Crystal	Symmetry	Case	Functional	Result	observed
SrAcAlO<sub>4</sub>	No. 107	-	AM05	⟨ε<sub>∞</sub>⟩ 4.178; orientationally averaged refractive index in the long-wavelength limit 2.044; double refraction (n<sub>e</sub> − n<sub>o</sub>) 0.000	-
Hf<sub>2</sub>C	No. 136	-	HSE06	calculated electronic band gap 0.00 eV	-
La2AuCu	Pm	-	HSE06	calculated electronic band gap 0.00 eV	-
phenacite-type Ge<sub>3</sub>N<sub>4</sub>	-	-2% isotropic strain within the (10-10) plane	r2SCAN	min. optical phonon freq. at Γ (imag. as negative) 112.7 cm^-1; ⟨ε<sub>∞</sub>⟩ 4.700; orientationally averaged refractive index in the long-wavelength limit 2.168	unstrained Ge3N4 (Fd-3m): refractive index 2.4 (Brillouin scattering combined with laser ultrasonics)